Calculated properties

crystal  symmetry  system  theory  remark  result  observed
O3W  P21/c, monoclinic  -  PET-OMat-S (machine-learned potential)  doubtful  cell volume per atom 14.3 Å^3/atom  O3W (P4/nmm): volume = 13.83 Å³/atom (diffraction)
MoP4  C2/c, monoclinic  -  DFT-PBE  doubtful: it includes the strain energy of another functional's geometry  heat of formation -0.35 eV/atom  -
WC-type MoP  -  (11-20) surface, 8.0 Å film  DFT-PBEsol  -  calculated energy gap 0.00 eV  bulk MoP (P-6m2): band gap = 0 eV (a metal, no gap)
Sb3InGa2Se6Te3  -  sheet  DFT-PBEsol  -  heat of formation -0.28 eV/atom  -
L12 AlZr3  -  (111) surface, 5.1 Å film  DFT-PBE  -  work function φ 3.97 eV  -
Ta2NbCo8Al  C2/m  -  MACE-MPA-0 (machine-learned potential)  -  transverse elastic wave velocity in the polycrystal 2.839 km/s; Debye temperature (elastic) 409.7 K  -
InI  Cmcm  (001) surface, 14.1 Å film  SCAN  -  CBM depth below vacuum 3.49 eV  -
AuGa  Pnma, orthorhombic  (001) surface, 6.3 Å film  DFT-PBEsol  -  specific surface energy 0.99 J/m^2  -
Mg8S6SeTe  Pm, monoclinic  -  DFT-PBE  -  cell volume per atom 24.7 Å^3/atom  -
cobalt pentlandite (Co9S8)  -  Ga substituting for Co (GaCo) (6-fold site), 1 in 18  r2SCAN+rVV10  -  average DOS within approximately ±0.4 eV of the Fermi level 0.542 states/eV per atom  -
GeSi  P-3m1, trigonal  (11-20) surface, 5.9 Å film, hydrogen-capped  HSEsol  -  calculated direct band gap 2.960 eV  -
zinc-blende CdO  -  (110) surface, 7.3 Å film  PBE+D3  -  specific surface energy 1.09 J/m^2  CdO (Fm-3m): mean surface energy = 0.5 J/m² (rough surface enthalpy from heat of dissolution of powder, heat of solution calorimetry)
corundum-type In2O3  -  (0001) surface, 14.6 Å film  revPBE+D3(BJ)  doubtful: it includes the strain energy of another functional's geometry  specific surface energy 1.54 J/m^2  -
Ge2Ni6P  P-62m, hexagonal  (10-10) surface, 15.9 Å film  DFT-PBEsol  -  average nearest-neighbour interatomic distance 2.269 angstrom; height difference between the highest and lowest nuclei in the film 14.33 angstrom; minimum distance between any two atoms 2.170 angstrom  -
HfZrTi2O8  Pm  -  DFT-r2SCAN  -  calculated width of the largest electronic gap close to EF 3.220 eV; calculated HOMO-LUMO energy gap ΔEHL 3.220 eV  -
NiZr2  I4/mcm, tetragonal  Cu substituting for Ni (CuNi), under +1.2% of biaxial strain in the (001) plane, 25% Cu  DFT (LDA)  -  length of lattice vector a 6.444 angstrom; lattice parameter c 5.028 angstrom; average nearest-neighbor distance at the 10-coordinate dopant site 2.699 angstrom; per-atom volume change ΔV/V0 0.059 %  -
MgSc  P4/mmm  -  r2SCAN+rVV10  -  average DOS within approximately ±0.4 eV of the Fermi level 0.985 states/eV per atom  -
WMoO6  Pc  Ta substituting for W, 1 in 4  DFT-PBEsol  doubtful: the cells may differ in a second way, such as a distortion that only some of them made, so their differences needn't come from the stated change  length of lattice vector a 5.435 angstrom; b-axis lattice constant 5.448 angstrom; lattice parameter c 7.577 angstrom; average nearest-neighbor distance at the 6-coordinate dopant site 1.981 angstrom; per-atom volume change ΔV/V0 4.121 %  -
CGeSi2  P3m1, trigonal  neutral Ge vacancy (VGe) (site 3 of 3), 36-atom cell  DFT-PBE  -  mean outward NN displacement Δr around the defect -0.553 angstrom; maximum atomic displacement in the host lattice 1.660 angstrom  -
CaF8Mg3  Pm-3m, cubic  -  DFT-r2SCAN  -  cell volume per atom 10.8 Å^3/atom  -
rock-salt CHf  -  (110) surface, 4.9 Å film  DFT (LDA)  -  specific surface energy 4.18 J/m^2  CHf (phase not stated): mean surface energy = 1.825 J/m² (1773 K, multiphase equilibrium)
Al3Ru2  I4/mmm, tetragonal  -  DFT-r2SCAN  -  average DOS within approximately ±0.2 eV of the Fermi level 0.242 states/eV per atom  -
Se2W  -  Bi substituting for W (BiW) in a sheet, 1 in 12  DFT (LDA)  -  substitution energy E_sub 4.82 eV  -
C2HfZr  R-3m, rhombohedral  neutral Zr-on-Hf antisite defect (ZrHf), under +1% of biaxial strain in the (0001) plane ({111} on the underlying cubic axes), 32-atom cell  DFT-PBEsol  -  average DOS within approximately ±0.4 eV of the Fermi level 0.162 states/eV per atom  -